Calculated properties

1. Br4 Rb1 Tl1 (I4_1/a): HSE06 calculated lowest direct bandgap 2.91 eV
2. As1 Bi1 O4 (I4_1/a): r2SCAN+D4 D_calc 7.67 g cm⁻³, signed distance to the hull of all other phases (positive above) -144 meV per atom [measured: density 7.64 g/cm³ (tetrarooseveltite, scheelite type, from X-ray cell)]
3. beta-Tl2TeO3: r2SCAN+rVV10 D_calc 8.05 g cm⁻³, signed distance to the hull of all other phases (positive above) 7 meV per atom, cohesive energy of the solid 3.64 eV/atom
4. B2 C1 Ni2 Yb1 (I4/mmm): r²SCAN D_calc 8.50 g cm⁻³, signed distance to the hull of all other phases (positive above) -45 meV per atom, cohesive energy of the solid 5.73 eV/atom, density of states at the Fermi level 0.45 per eV per atom
5. F2 Mg1 O2 Sr2 (I4/mmm): DD-r2SCANH with spin-orbit coupling smallest vertical gap relative to the band gap E_g, both from DD-r2SCANH 0.13 eV
6. KTl3PbS3 (Cc): r²SCAN net magnetic moment μ 0.0 μB/atom
7. L12 ZrAl3 (Pm-3m): LDA volume 16 Å^3/atom [measured: ZrAl3 (I4/mmm): volume 17.26 Å³/atom (diffraction)]
8. As3 Ni2 Sc3 (Imm2): r2SCAN+rVV10 enthalpy of formation -1.2 eV/atom
9. Cs2TeSeS (Cc): a fit to the RPA's screening (on r2SCAN's bands) screening parameter 1.14 Å⁻¹
10. CsPt2Se3 (R-3m): r²SCAN ion-clamped dielectric constant 8.39
11. Li1 Rh2 Ru2 (R3m): r²SCAN enthalpy of formation 0.0 eV/atom
12. As1 Cd1 Rb1 (P6_3/mmc): r2SCAN+rVV10 D_calc 4.80 g cm⁻³, signed distance to the hull of all other phases (positive above) 29 meV per atom, cohesive energy of the solid 2.25 eV/atom
13. Mn2In2O7 (Fd-3m): r²SCAN smallest principal value of the conduction-band effective mass tensor 0.42 m₀, heaviest principal electron mass 0.42 m₀, electron effective mass for density of states calculations 0.26 m₀, energy of the next band above the CBM at the same k-point, relative to the CBM 0.90 eV, minimum interband spacing to the next-higher band over near-edge electron states 0.84 eV, abs(E_c↑ − E_c↓) 0.89 eV
14. Au1 Bi1 Ra2 (Fm-3m): r2SCAN+rVV10 volume 38 Å^3/atom
15. Ba2LaGaO5 (Ama2): r²SCAN D_calc 6.39 g cm⁻³, signed distance to the hull of all other phases (positive above) -18 meV per atom, cohesive energy of the solid 5.75 eV/atom
16. K4Sr2As2O (I4/mmm): r2SCAN+rVV10 volume 27 Å^3/atom